Simulation summary

- Cu6 S1 Se3 Tl2 (space group Cm, no. 8): HSE theoretical VBM–CBM gap 1.0 eV
- 1T-HfSe2 (space group P-3m1): r2SCAN+D3(BJ) theoretical VBM–CBM gap 0.8 eV; vs experiment: band gap 1.1 eV
- 2H-MoTe2: HSEsol theoretical VBM–CBM gap 1.2 eV; vs experiment: band gap 1.0 eV (2H, indirect, bulk)
- MgHg3TeSe3 (space group Cm): GW (G0W0@r2SCAN) theoretical VBM–CBM gap 0.6 eV
- Fe1 Ga2 Te4 (space group P-42m, no. 111), uniaxially strained by -3.6% along [001], zero transverse strain: HSE (remark: not the ground state) theoretical VBM–CBM gap 0.9 eV
- Al4 S2 Se3 Te1 (space group P1, no. 1): HSE theoretical VBM–CBM gap 3.3 eV
- C1 Si6 Sn1 (space group Cm, no. 8): HISS theoretical VBM–CBM gap 0.0 eV
- Se1 Zn1 (space group I4/m, no. 87): r2SCAN+D3(BJ)-ATM theoretical VBM–CBM gap 1.9 eV; vs experiment: Se1 Zn1 (F-43m): band gap 2.7 eV (bulk)
- Sc3YO (space group Pm-3m), at 0.5 GPa: AM05 theoretical VBM–CBM gap 0.0 eV
- Mn1 Rb1 Se2 (space group I-4m2, no. 119): r2SCAN+rVV10 theoretical VBM–CBM gap 0.0 eV
- As2 Cd1 (space group P-3m1, no. 164): HSE theoretical VBM–CBM gap 0.0 eV; vs experiment: As2 Cd1 (tetragonal, I4122): band gap 1.0 eV
- Pt3Pd (space group Pm-3m), on the lattice of Pt3Ag: HSE theoretical VBM–CBM gap 0.0 eV